1. Cu2SiTe3 [Cc]: HSEsol volume per atom 25.4 Å^3/atom
2. tetragonal Li4OCl2 [#139]: r2SCAN meta-GGA volume per atom 13.2 Å^3/atom
3. B-type Sc2O3: r2SCAN meta-GGA volume per atom 11.1 Å^3/atom [expt.: Sc2O3 (Ia-3): volume 11.96 Å³/atom (diffraction)]
4. Rb6Na4Tl13 [Im-3]: r2SCAN+rVV10 volume per atom 34.0 Å^3/atom
5. tetragonal VGa2O4 [#91]: HSE06 hybrid DFT volume per atom 10.4 Å^3/atom
6. monoclinic Pr4BBr5 [#12]: r2SCAN+rVV10 volume per atom 30.5 Å^3/atom
7. orthorhombic Cd2PdY [#63]: r2SCAN meta-GGA volume per atom 21.5 Å^3/atom
8. tetragonal Al3CdSr [#119]: r2SCAN meta-GGA volume per atom 23.1 Å^3/atom
9. monoclinic Al15Cu16SbSe16S16 [#5]: HSEsol volume per atom 19.9 Å^3/atom
10. rhombohedral Ti2AsTe2 [#166]: r2SCAN meta-GGA volume per atom 23.9 Å^3/atom
11. tetragonal BeZnGe2N4 [#82]: r2SCAN+rVV10 volume per atom 10.2 Å^3/atom
12. InGaO2 [Pbca]: r2SCAN meta-GGA volume per atom 14.9 Å^3/atom
13. rhombohedral AuYO2 [#166]: r2SCAN meta-GGA volume per atom 16.5 Å^3/atom
14. YNiAg [Cmcm]: r2SCAN meta-GGA volume per atom 18.7 Å^3/atom
15. Ba15Sn8MoTe24 [P1]: DFT (PBEsol) volume per atom 37.9 Å^3/atom
16. Pb3V2O8 [P21/c]: r2SCAN meta-GGA volume per atom 15.5 Å^3/atom [expt.: Pb3V2O8 (R-3m): volume 16.27 Å³/atom (diffraction)]
17. monoclinic GaNi32B23 [#6], treated as non-magnetic: r2SCAN meta-GGA volume per atom 8.4 Å^3/atom
18. hexagonal ZnSrOTe [#186]: HSE06+D3 volume per atom 22.4 Å^3/atom
19. rhombohedral In2SeS [#160]: optB86b-vdW volume per atom 28.1 Å^3/atom
20. tetragonal Y5P4S [#87]: r2SCAN+rVV10 volume per atom 22.4 Å^3/atom
21. tetragonal Sc8Ag7Ba16NaO32 [#139]: r2SCAN meta-GGA volume per atom 18.0 Å^3/atom
22. orthorhombic Hf3GeN [#63]: r2SCAN meta-GGA volume per atom 16.1 Å^3/atom
23. SrCa3La2Sb2O12 [P1]: HSE06 hybrid DFT volume per atom 13.8 Å^3/atom
24. triclinic Fe15O16 [#1]: r2SCAN+U volume per atom 10.7 Å^3/atom